With mBJ, we obtain for the point defect Re_Fe (8-fold site) in Al2Fe3Si3 [P-1] (1 out of 18) a calculated largest energy gap near the Fermi level of 0.208 eV and a calculated HOMO-LUMO gap of 0.000 eV. As measured, undoped Al2Fe3Si3 (P-1) has a band gap of 0.18 eV (polycrystal, Arrhenius plot of resistivity).
With r2SCAN, we obtain for Ag2MgSiS4 [I-42m] a calculated largest energy gap near the Fermi level of 1.982 eV and a calculated HOMO-LUMO gap of 1.982 eV.